{"formula": "Au5Ag", "sg": "P-62m", "xc": "EAM (force field)", "volume [Å³/atom]": 16.9}
{"formula": "HfCu4Al3", "sg": "P4/mmm", "xc": "DFT (PBEsol)", "volume [Å³/atom]": 13.8}
{"formula": "HfAgCu", "sg": "P4/nmm", "xc": "PET-OMat-S (machine-learned potential)", "volume [Å³/atom]": 17.0}
{"formula": "ordered GaAs0.5Sb0.5", "sg": "P3m1", "case": "under 4 GPa pressure", "xc": "GAM", "volume [Å³/atom]": 26.1}
{"formula": "Ga3PBi2", "sg": "P3m1", "xc": "DFT (r2SCAN)", "volume [Å³/atom]": 27.9}
{"formula": "ordered Cd0.5Hg0.5Te", "sg": "P3m1", "xc": "hybrid DFT (HSE06)", "volume [Å³/atom]": 35.4}
{"formula": "Ba2PbF6", "sg": "Immm", "case": "-0.8% biaxial strain in the (010) plane", "xc": "DFT (r2SCAN)", "volume [Å³/atom]": 18.8}
{"formula": "ordered ZnS0.25Se0.75", "sg": "P3m1", "case": "(0001) plane strained biaxially by -1.5%", "xc": "DFT (LDA)", "volume [Å³/atom]": 20.6}
{"formula": "Ta3W4Ti", "sg": "Pmm2", "xc": "DFT (r2SCAN)", "volume [Å³/atom]": 17.0}
{"formula": "Y4C3", "sg": "I-43d", "xc": "DFT (PBEsol)", "volume [Å³/atom]": 16.8}
{"formula": "Mg2La2Ag3AuAl2", "sg": "C2", "xc": "hybrid DFT (HSE06)", "volume [Å³/atom]": 22.7}
{"formula": "TiO2(B)", "sg": "C2/m", "case": "+1% uniaxial strain along [001]", "xc": "DFT (r2SCAN)", "volume [Å³/atom]": 11.9, "experiment": "unstrained TiO2 (P42/mnm): volume = 10.40 Å³/atom (diffraction)"}
{"formula": "YPdMgGe2", "sg": "I-4m2", "xc": "MACE-MPA-0 (machine-learned potential)", "volume [Å³/atom]": 19.1}
{"formula": "Mg2CdZnTe4", "sg": "Cm", "xc": "hybrid DFT (HSE06)", "volume [Å³/atom]": 32.9}
{"formula": "InGaSb2Se2Te4", "sg": "Pm", "xc": "rVV10", "volume [Å³/atom]": 30.3}
{"formula": "Ba3As2", "sg": "P-3m1", "xc": "DFT (PBEsol)", "volume [Å³/atom]": 36.5}
{"formula": "Hf2Si3C5", "sg": "I-4m2", "xc": "MACE-MPA-0 (machine-learned potential)", "volume [Å³/atom]": 12.5}
{"formula": "VTi3C4", "sg": "I4/mmm", "xc": "PET-MAD-S 1.6 (machine-learned potential)", "volume [Å³/atom]": 9.9}
{"formula": "ScZrRuAu", "sg": "P4mm", "xc": "DFT (PBEsol)", "volume [Å³/atom]": 17.8}
{"formula": "Ba2SrWO6", "sg": "C2/m", "xc": "AM05", "volume [Å³/atom]": 15.8}
{"formula": "Pb3Hg3Se5Te", "sg": "P3m1", "xc": "AM05", "volume [Å³/atom]": 35.1}
{"formula": "Sc3Sb2Se", "sg": "Immm", "case": "-3.6% [100] uniaxial strain", "xc": "r²SCAN+SOC", "volume [Å³/atom]": 23.4}
{"formula": "PtNiAgAl3", "sg": "P4mm", "xc": "AM05", "volume [Å³/atom]": 14.0}
{"formula": "Ti2SSeTe2", "sg": "P3m1", "xc": "DFT (LDA)", "volume [Å³/atom]": 22.1}
{"formula": "YGaO2S", "sg": "P4mm", "xc": "DFT (LDA)", "volume [Å³/atom]": 15.0}
{"formula": "Li2InAlSe3S", "sg": "P1", "xc": "DFT (PBEsol)", "volume [Å³/atom]": 23.4}
{"formula": "MgCdTe2", "sg": "Cm", "xc": "DFT (PBEsol)", "volume [Å³/atom]": 33.8}
{"formula": "BaBiO2I", "sg": "I4mm", "xc": "SevenNet-0 (machine-learned potential)", "volume [Å³/atom]": 25.6, "experiment": "BaBiO2I (Cmcm): volume = 24.69 Å³/atom (diffraction)"}
{"formula": "SOI2", "sg": "P2_1/m", "xc": "PBEsol+D3", "volume [Å³/atom]": 27.0}
{"formula": "Zr4AgGa", "sg": "I422", "xc": "PET-OMat-S (machine-learned potential)", "volume [Å³/atom]": 21.0}
{"formula": "ScPdP", "sg": "F-43m", "xc": "DFT (PBEsol)", "volume [Å³/atom]": 17.3}
{"formula": "Y2RhSi2", "sg": "P4/mbm", "xc": "PET-OMAD-S (machine-learned potential)", "volume [Å³/atom]": 18.6}